Simulation summary

Pd6AlGe2 [P-62m] by DFT (PBE) => magnetic moment 0.0 μB per atom
Ni<sub>2</sub>(PO<sub>4</sub>)F [P-1, triclinic] by r²SCAN+U => volume 12 Å³ per atom
BaH<sub>2</sub>BO<sub>3</sub>(OH) [P2<sub>1</sub>, monoclinic] by r²SCAN+rVV10 => magnetic moment 0.0 μB per atom
U<sub>3</sub>Sb<sub>2</sub>As<sub>3</sub> [I4/mmm, tetragonal] by r²SCAN+rVV10 => density 9.84 g/cm³, energy above competing phases 16 meV/atom, cohesive energy 4.94 eV/atom, states at Fermi level 0.60 per eV per atom
LiMn<sub>2</sub>SbTe [P4mm, tetragonal] by DFT (r2SCAN) => density 4.76 g/cm³, energy above competing phases 42 meV/atom, cohesive energy 3.10 eV/atom
Al<sub>2</sub>ReO<sub>6</sub> [P-31m, trigonal] by DFT (r2SCAN) => density 6.70 g/cm³, energy above competing phases 112 meV/atom, cohesive energy 6.04 eV/atom, states at Fermi level 0.26 per eV per atom
PbMnCl<sub>6</sub> [R-3m, rhombohedral] by r²SCAN+rVV10 => calculated band gap 1.4 eV
TlAlAs<sub>2</sub>O<sub>6</sub> [R3, rhombohedral] by r²SCAN+rVV10 => bulk modulus 41 GPa
V<sub>5</sub>O<sub>6</sub> [P-1, triclinic] by r²SCAN+U => largest atomic moment 1.99 μB, magnetisation 0.00 T, lead of parallel spins over the best other order -200 meV per magnetic atom
CsCoMnO<sub>4</sub> [I-4, tetragonal] by DFT (PBE) => largest atomic moment 2.21 μB, magnetisation 0.09 T, size of the spin polarisation at Fermi level 100 %
YbAu<sub>4</sub> [I4/m, tetragonal] by DFT (PBE) => volume 20 Å³ per atom; vs experiment: volume = 18.13 Å³/atom (diffraction)
NbHTe<sub>2</sub> [P6<sub>3</sub>/mmc, hexagonal] by r²SCAN+rVV10 => volume 21 Å³ per atom
Nb<sub>3</sub>Ru<sub>5</sub>B<sub>2</sub> [P4/mbm, tetragonal] by DFT (PBE) => formation energy -0.5 eV per atom
Eu<sub>2</sub>AgAuSb<sub>2</sub> [P-6m2, hexagonal] by DFT (r2SCAN) => volume 27 Å³ per atom
MnB<sub>2</sub>O<sub>4</sub> [P2<sub>1</sub>, monoclinic] by r²SCAN+U => largest atomic moment 4.19 μB, magnetisation 0.00 T, lead of parallel spins over the best other order -41 meV per magnetic atom
V<sub>4</sub>O<sub>3</sub> [P4/nmm, tetragonal] by DFT (r2SCAN) => density 5.81 g/cm³, cohesive energy 5.76 eV/atom
Li<sub>6</sub>MoAs<sub>3</sub> [C2/m, monoclinic] by DFT (r2SCAN) => magnetic moment 0.0 μB per atom
VMnP [Pnma, orthorhombic], transition: Néel by DFT (PBE) => energy of disordered spins above the order 68 meV per spin, share of their size that disordered spins keep 87 %, change of pressure as the spins disorder -0.5 GPa
Tl2ZnF8 [C2/m] by hybrid DFT (HSE06) => calculated band gap 3.1 eV
K2FeH7 [Imm2], no spin by DFT (r2SCAN) => density 1.73 g/cm³, cohesive energy 2.32 eV/atom, states at Fermi level 1.736 per eV per atom
Ag<sub>5</sub>Cl<sub>7</sub> [I4/mmm, tetragonal] by hybrid DFT (HSE06) => calculated band gap 0.4 eV
Li<sub>2</sub>Ni<sub>3</sub>F<sub>12</sub> [R-3, rhombohedral] by DFT (r2SCAN) (remark: the magnetic order is undecided) => magnetic moment 0.1 μB per atom
Na<sub>2</sub>ThGeSe<sub>4</sub> [P2/m, monoclinic] by r²SCAN+rVV10 => volume 26 Å³ per atom
Hf<sub>3</sub>IrPt<sub>2</sub>Sn<sub>3</sub> [I-4m2, tetragonal] by DFT (PBE) => density 12.53 g/cm³, energy above competing phases 0 meV/atom, cohesive energy 6.11 eV/atom, states at Fermi level 0.73 per eV per atom
KBiF4 [P21] by hybrid DFT (HSE06) => calculated band gap 6.3 eV
LuC [Fm-3m, cubic] by DFT (r2SCAN) => density 10.72 g/cm³, cohesive energy 6.22 eV/atom, states at Fermi level 0.65 per eV per atom
Os<sub>2</sub>Zn<sub>2</sub>In [I4/mmm, tetragonal] by DFT (r2SCAN) => shear modulus 65 GPa, Young's modulus 174 GPa
Ca<sub>2</sub>Au<sub>3</sub>Ga<sub>3</sub>Ge<sub>2</sub> [P-4m2, tetragonal] by DFT (r2SCAN) => formation energy -0.5 eV per atom
LiSr2F4 [P-3m1] by DFT (r2SCAN) => calculated band gap 0.0 eV
Cs<sub>3</sub>Cd<sub>2</sub>ZnAs<sub>3</sub> [P-62m, hexagonal] by HSEsol => formation energy -0.5 eV per atom
cubic tricesium antimonide by hybrid DFT (HSE06) => calculated band gap 1.5 eV; vs experiment: band gap = 1.6 eV (DO3)
chalcopyrite CuBSe2 [I-42d] by DFT (PBE) => calculated least direct gap 1.49 eV